compound	symmetry	system	expt.	functional	remark	result
ordered Mg0.25Cd0.25Zn0.5O	P3m1, trigonal	-	-	r2SCAN	-	formation energy -1.82 eV atom⁻¹
CaLaNi2O6 (calcium lanthanum nickel oxide)	Fm-3m, cubic	-	-	PBE	-	largest atomic spin magnetic moment 0.298 Bohr magnetons
ordered CsPbCl1.5Br1.5	Pmm2, orthorhombic	-	CsPbCl1.5Br1.5 (alloy, Pnma): band gap = 2.72 eV	optB88-vdW	-	calculated bandgap energy 1.85 eV
ZrN	P63/mmc	-1.5% biaxial strain in the (0001) plane	-	PET-OMAD-S (machine-learned potential)	-	strain energy per atom 8.474 meV per atom; mean in-plane stress (negative in compression) -7.909 GPa
EuFe2PAs	I4mm	-2.4% uniaxial strain along [100], other dimensions held	-	PBE	doubtful	density of electronic states g(E) within roughly 0.2 eV on either side of the Fermi level 0.883 states/eV per atom; spin polarisation in the vicinity of the Fermi level 37.89 %
TiTaNbCo9 intermetallic	P4mm, tetragonal	-2% biaxial strain in the (001) plane	-	PBE	-	out-of-plane strain normal to (001) 1.993 %
Pb2B2O5	P-1, triclinic	-	-	PBE	-	effective mass of electrons 0.68 m₀
MoCo2Ni intermetallic	Pmm2, orthorhombic	-	-	RPBE	-	density of electronic states g(E) within roughly 0.2 eV on either side of the Fermi level 1.189 states/eV per atom; average Fermi velocity 2.392 10⁵ m/s; spin polarisation in the vicinity of the Fermi level -21.47 %; largest atomic spin magnetic moment 1.385 Bohr magnetons
TiPtSi	F-43m	-	-	HSE06	-	calculated bandgap energy 1.69 eV
InCoAu2Sn2	Immm	-	-	PBEsol	-	mean atomic volume 19.2 Å³ per atom
Al2NP	R-3m	-	-	PBE	-	C13 92.52 GPa; C33 310.7 GPa; C44 72.09 GPa; Drude plasma energy ħω_p averaged over directions 5.670 eV; intraband plasma energy for polarisation parallel to the basal plane 6.142 eV; bare c-axis plasma frequency ω_p,c 4.585 eV
Rb4NCl	C2/m, monoclinic	-3.6% biaxial strain in the (001) plane, other dimensions held	-	LDA	-	strain energy per atom 4.586 meV per atom; mean in-plane stress (negative in compression) -0.559 GPa
TaMoCo4 intermetallic	F-43m, cubic	-	-	EAM (force field)	-	mean atomic volume 13.0 Å³ per atom
Co2NiSi6 (cobalt nickel silicide)	I4/mmm, tetragonal	+1.6% biaxial strain in the (110) plane	-	PET-OMAD-S (machine-learned potential)	-	mean atomic volume 12.8 Å³ per atom
Co3Ge2 (cobalt germanide)	P-6m2, hexagonal	-	-	PBEsol	-	density 8.584 g/cm³; nearest-neighbor distance averaged over all atoms 2.304 Å; a-axis length 3.873 Å; c lattice constant 4.796 Å; average distance from the Co site to its 11 nearest neighbors 2.491 Å
BaBi2Te4 (barium bismuth telluride)	-	2D form	-	HSE03	-	ionization energy 6.00 eV